Simulation summary

compound & symmetry & case & lab value & theory & remark & volume per atom [Å^3/atom] \\
\hline
rhombohedral ordered AlSe$_{0.5}$S$_{0.5}$ & R3m & - & - & PET-OMat-S+D3(BJ) (machine-learned potential) & - & 22.9 \\
trigonal ordered HgSe$_{0.5}$Te$_{0.5}$ & P3m1 & - & - & vdW-DF-C09 & - & 31.1 \\
hexagonal Co$_{3}$Ti$_{3}$GeSi$_{2}$ & P-62m & uniaxial strain ε = +2% along [1-100] & - & SCAN & doubtful & 13.0 \\
orthorhombic NiCo$_{4}$Mn$_{3}$ & Amm2 & - & - & SevenNet-l3i5 (machine-learned potential) & - & 10.5 \\
cinnabar-type mercury oxide & - & uniaxial strain ε = -0.75% along [1-100] & unstrained HgO (Imm2): volume = 16.13 Å³/atom (diffraction) & r2SCAN+D3(BJ)-ATM & - & 16.4 \\
cubic cuprous nitride & Pm-3m & uniaxial strain ε = -1.2% along [001] & unstrained Cu3N (Pm-3m): volume = 13.87 Å³/atom (diffraction) & PET-MAD-S 1.6 (machine-learned potential) & - & 13.3 \\
hexagonal ordered Ta$_{0.4}$Nb$_{0.6}$N & P-6m2 & - & - & PET-MAD-S 1.6 (machine-learned potential) & - & 10.9 \\
monoclinic ZrSi$_{5}$N$_{8}$ & Pm & -1.6% isotropic strain within the (100) plane & - & GFN1-xTB (tight binding) & - & 11.8 \\
Si5Ge7N16 & P1 & - & - & GGA-PBE & - & 11.8 \\
tetragonal CaLiAgS$_{2}$ & I-4m2 & - & - & GGA-PBEsol & - & 21.4 \\
Mo6IrAu & Pm-3 & +1% biaxial strain in the (110) plane & - & PET-OMAD-S (machine-learned potential) & - & 15.4 \\
orthorhombic MgSnCdO$_{3}$ & Pmm2 & at p = 12 GPa & - & MACE-MPA-0 (machine-learned potential) & - & 12.5 \\
rhombohedral SnCuSb$_{2}$ & R3m & - & - & GGA-PBEsol & - & 29.4 \\
tetragonal ordered Hf$_{0.2}$Zr$_{0.8}$O$_{2}$ & I4/m & -0.75% isotropic strain within the (001) plane & - & PET-OMat-S+D3(BJ) (machine-learned potential) & - & 10.8 \\
trigonal ordered In$_{0.5}$Ga$_{0.5}$N & P3m1 & - & - & PBE+D3(BJ) & - & 13.6 \\
hexagonal ordered ScGa$_{0.5}$Al$_{0.5}$O$_{3}$ & P-6m2 & uniaxial strain ε = +1.6% along [0001] & - & SevenNet-l3i5 (machine-learned potential) & - & 11.0 \\
hexagonal SnAgN & P6$_{3}$mc & - & - & DFT-LDA & - & 15.5 \\
TaWC2 & P4/mmm & +1.5% biaxial strain in the (001) plane & - & PET-OMAD-S (machine-learned potential) & - & 10.8 \\
rhombohedral Zr$_{2}$NS & R-3m & - & - & DFT-LDA & - & 14.5 \\
monoclinic ordered In$_{2}$S$_{2.5}$Se$_{0.5}$ & C2 & uniaxial strain ε = +1% along [100] & - & DFT-LDA & - & 22.0 \\
defect chalcopyrite mercury selenogallate & - & uniaxial strain ε = +0.75% along [001] & - & GGA-PBEsol & - & 25.4 \\
Mn5Si3-type Zr5Si3 & P63/mcm & - & volume = 18.71 Å³/atom (diffraction) & MACE-MPA-0 (machine-learned potential) & - & 19.0 \\
rhombohedral Zn$_{5}$MgO$_{6}$ & R3 & -2% isotropic strain within the (0001) plane & - & MACE-MPA-0 (machine-learned potential) & - & 12.1 \\
AgH & P63mc & - & - & vdW-DF & - & 12.4 \\
cubic chromium disilicide & Fm-3m & - & CrSi2 (P6422): volume = 12.02 Å³/atom (diffraction) & MACE-MPA-0 (machine-learned potential) & - & 13.7 \\
cubic RbO$_{4}$I & F-43m & at p = 6 GPa & RbO4I (I41/a) at ambient pressure: volume = 19.04 Å³/atom (diffraction) & GGA-PBE & - & 20.1 \\
orthorhombic titanium orthosilicate & Cmmm & - & - & PW91+U & - & 9.5 \\
monoclinic ordered Sc$_{0.375}$In$_{0.25}$Al$_{0.375}$N & Cm & - & - & r²SCAN & - & 10.7 \\
WC-type MoN & P-6m2 & - & MoN (P63mc): volume = 10.01 Å³/atom (diffraction) & r²SCAN & - & 10.1 \\
magnesia & - & +4.5% isotropic strain within the (111) plane & unstrained MgO (Fm-3m): volume = 9.33 Å³/atom (diffraction) & GGA-PBE & - & 10.4 \\
orthorhombic AlNi$_{3}$Fe$_{3}$Sb & Amm2 & +0.75% isotropic strain within the (001) plane & - & SevenNet-l3i5 (machine-learned potential) & - & 12.7 \\
cubic KCsS & F-43m & - & - & PET-OMAD-S+D3(BJ) (machine-learned potential) & - & 36.3 \\